Calculated properties

Compound; Space group; System; Functional; Remark; Computed smallest direct gap [eV]; experimental value
indium gallium selenide InGaSe2; P3m1, no. 156; -1.5% uniaxial strain along [11-20]; HSE06@PBE; -; 1.079; -
scandium yttrium nitride ScYN2; P4/mmm, no. 123; -; r²SCAN; -; 0.440; -
delafossite CuInO2; -; -; r²SCAN; -; 1.157; -
Li2AgF3; P-3m1; -; WC; -; 2.300; -
cadmium zinc sulfide Cd2ZnS3; P3m1, no. 156; -; r²SCAN; -; 1.635; -
In6Al2P7As; P3m1, no. 156; -; HSE06; -; 1.802; -
potassium yttrium sulfide KYS2; R-3m, no. 166; +3% biaxial strain in the (0001) plane; GW (G0W0 from PBE); -; 4.593; -
Pb2Se2VO8Cl; P2_1, no. 4; +2.25% shear strain between [010] and [100]; r²SCAN; -; 1.642; -
thallium yttrium copper sulfide TlY2CuS4; Cmcm, no. 63; -; r²SCANh; -; 2.025; -
SiC; P6_3mc, no. 186; -; GFN1-xTB (tight binding); -; 3.018; SiC (3C, F-43m): smallest direct gap = 6.0 eV (298 K)
Tl3SbS3; R3m, no. 160; +2.25% uniaxial strain along [11-20]; LDA; -; 1.136; -
In6Ga2Te3Se5; Pm, no. 6; -1% biaxial strain in the (001) plane; r²SCAN+D3(BJ); -; 0.750; -
tetragonal PbTiO3; P4mm, no. 99; -0.8% biaxial strain in the (110) plane; PBE0; -; 4.337; -
cadmium zinc sulfide CdZnS2; P3m1, no. 156; +4.5% biaxial strain in the (11-20) plane, other dimensions held; PBEsol; -; 0.915; -
HfSSe; P3m1; +3% biaxial strain in the (0001) plane, other dimensions held; GW (G0W0 from LDA); -; 2.394; -
ZrGe2N4; R3m, no. 160; -; HSE06; -; 1.855; -
tungsten oxide WO3; P4/nmm, no. 129; -; HSE06@PBE; -; 2.197; WO3 (P21/c): smallest direct gap = 3.5 eV (direct optical gap, photoelectrochemical)
Zn2SSe; P-4m2, no. 115; -1.6% biaxial strain in the (001) plane; HSE06@PBE; -; 2.739; -
rutile HfO2; P4_2/mnm, no. 136; -; GW (G0W0 from PBE); -; 5.655; HfO2 (phase not stated): smallest direct gap = 5.9 eV
γ-InSe; R3m; -2% uniaxial strain along [0001]; LDA (VWN); doubtful: the gap is so narrow that the bands may be crossed or inverted; 0.100; unstrained InSe (rhombohedral, R3m): smallest direct gap = 1.35 eV
lead calcium tin oxide PbCaSn2O6; P4/mmm, no. 123; -; r²SCAN; -; 2.900; -
Pb3ZrTi2O9; Cmm2; +2.25% shear strain between [010] and [100]; HSEsol; -; 4.189; -
Al6P5As; C222, no. 21; -; PBE0@PBE; -; 2.843; -
Al3P2As; P3m1, no. 156; -; r²SCAN0; -; 4.229; -
AgYO2; P63/mmc; -1% biaxial strain in the (11-20) plane; LDA; -; 2.941; -
MgZnGe2O6; R3, no. 146; on the lattice of MgZnSi2O6; PBE+D3(BJ); -; 4.023; -
tungsten molybdenum sulfide WMoS4; P-6m2, no. 187; +2% uniaxial strain along [11-20]; rev-vdW-DF2; -; 1.426; unstrained WMoS4 (alloy, P63/mmc): smallest direct gap = 1.85 eV (photoluminescence)
lithium tantalum niobium oxide Li2TaNbO6; C2, no. 5; -4.5% biaxial strain in the (001) plane; HSE06@PBE; -; 5.323; -
yttrium tantalum oxide YTaO4; P-4m2, no. 115; at 4.5 GPa; PBEsol; -; 2.808; YTaO4 (C2/c) at ambient pressure: optical gap = 5.0 eV (single crystal, absorption edge from Tauc plots of polarized transmittance)
TaNbO5; Pmc21; +2.4% biaxial strain in the (010) plane; PBEsol; -; 2.592; -
scandium yttrium aluminum nitride ScY2Al3N6; P3m1, no. 156; on the lattice of ScIn2Al3N6; PBEsol; -; 2.392; -
Si3GeO8; Pmm2, no. 25; on the lattice of SnSi3O8; HSE06; -; 4.372; -